First-principles data

We ran LAK on a neutral vacant Mg site (Va_Mg) in Mg₂ZrO₄ (space group C2/m, monoclinic) (supercell size: 42 atoms) and found that its cell spin magnetic moment is 2 Bohr magnetons and its largest atomic spin magnetic moment is 0.565 Bohr magnetons.
We ran r2SCAN on the (110) surface of LaBiO2Se (space group P21/m) (10.3 Å film) and found that its ionisation energy is 5.26 eV.
When Mn₂Co₃Al (010) (space group Cmmm, orthorhombic) (11.9 Å thick film) is calculated with r2SCAN, the computed energy band gap is 0.00 eV.
When a Si-on-Al substitution (Si_Al) in ordered Ga₀.₇₅Al₀.₂₅P₀.₂₅As₀.₇₅ (space group Pmm2, orthorhombic) (1/4 substitution) is calculated with r2SCAN+SOC, the energy of substitution is 2.28 eV.
We ran LDA on Cd substituting for Al in V3Al2C (space group P4132) (1 in 8) and found that its mean density of states in a window of roughly ±0.4 eV centred on E_F is 0.548 states/eV per atom.
We ran r2SCAN on a neutral vacant Ir site (Va_Ir) in ZrIrIn₅ (space group P4/mmm, tetragonal) (supercell size: 28 atoms) and found that its mean density of states in a window of roughly ±0.4 eV centred on E_F is 0.413 states/eV per atom.
We ran PBEsol on the (10-10) surface of Mn6Ge2P (space group P-62m) (10.9 Å film) and found that its surface formation energy is 2.29 J/m².
We ran PBEsol on Zr2N2O (space group I4/mmm) and found that its computed energy band gap is 1.54 eV.
When Ca₄Hf₄Ge₄O₁₉Cl (space group C2, monoclinic) is calculated with r2SCAN+D3(BJ)+SOC, the computed largest eigenvalue gap in the neighborhood of the Fermi level is 3.931 eV and the computed E_LUMO − E_HOMO is 0.000 eV.
When Sc₂CF₂ (space group R3̄m, rhombohedral) is calculated with rev-vdW-DF2, the ΔE_f is -2.60 eV atom⁻¹.
We ran PBEsol on In₃Sn (space group Pm3̄m, cubic) and found that its ΔE_f is -0.01 eV atom⁻¹.
When the (100) surface of Sr2Ca2SbBiO (space group I4mm) (9.5 Å film) is calculated with SevenNet-l3i5+D3(BJ) (machine-learned potential), the surface formation energy is 0.84 J/m².
We ran PBEsol on ordered CdS₀.₄Se₀.₄Te₀.₂ (space group Cm, monoclinic) and found that its frequency of the lowest Γ-point optical mode (negative values denote imaginary frequencies) is 31.11 1/cm.
When a Sn-on-Ge substitution (Sn_Ge) in Y₄Ge₂N (space group I4/mmm, tetragonal) (1/10 substitution) is calculated with MACE-MPA-0 (machine-learned potential), the energy of substitution is -0.12 eV.
We ran r2SCAN+rVV10 on HgSnBi₂ (112̄0) (space group R3̄m, rhombohedral) (6.6 Å thick film) and found that its computed energy band gap is 0.00 eV.
When neutral antisite Ta on the Pt sublattice (Ta_Pt) (next to 3 S and 3 Se) in TaPt₂S₂Se₄ (space group P3m1, trigonal) (36-atom host supercell, chemical potentials taken from the elemental phases) is calculated with rVV10, the defect formation energy is -0.90 eV.
We ran BEEF-vdW on a neutral Se self-interstitial (Seᵢ) in Pt₃TeS₂Se₃ (space group P3m1, trigonal) (36-atom host supercell, chemical potentials taken from the elemental phases) (remark: doubtful: it includes the strain energy of another functional's geometry) and found that its defect formation energy is 2.63 eV.
We ran r2SCAN+SOC on BaSrCdPBi (space group Cmc21) (remark: doubtful: the gap is so narrow that the bands may be inverted) and found that its conduction-band effective mass is 0.11 m₀.
When neutral antisite Cl on the Co sublattice (Cl_Co) in a sheet of CoCl₃ (supercell size: 32 atoms) is calculated with HSE06+SOC, the ionisation energy is 7.93 eV.
We ran HSE06 on Ca3PbGe2O8 (space group C2) and found that its ΔE_f is -2.29 eV atom⁻¹.
When an Al-on-Cu substitution (Al_Cu) in LaCuO₃ (space group R3̄c, rhombohedral) (1/8 substitution) is calculated with r2SCAN, the mean density of states in a window of roughly ±0.4 eV centred on E_F is 0.264 states/eV per atom.
When B1 ZrC is calculated with LAK, the mean density of states in a window of roughly ±0.4 eV centred on E_F is 0.136 states/eV per atom.
We ran LDA on KBr₃ (010) (space group P1̄, triclinic) (12.3 Å thick film) and found that its CBM depth below vacuum is 4.92 eV.
When BiVO₄ (space group Pbcn, orthorhombic) is calculated with HSE06, the cell length a is 5.021 Å, the b lattice parameter is 12.00 Å, the lattice constant c is 5.340 Å, the theoretical density is 6.689 g/cm³, the nearest-neighbor distance averaged over all atoms is 1.807 Å and the average distance d_avg from Bi to the 8 nearest atoms is 2.485 Å. In experiments on BiVO4 (Pbcn), a = 5.06, b = 12.02, c = 5.332 Å (diffraction, on the paper's own axes) and the density is 6.57 g/cm³ (pucherite).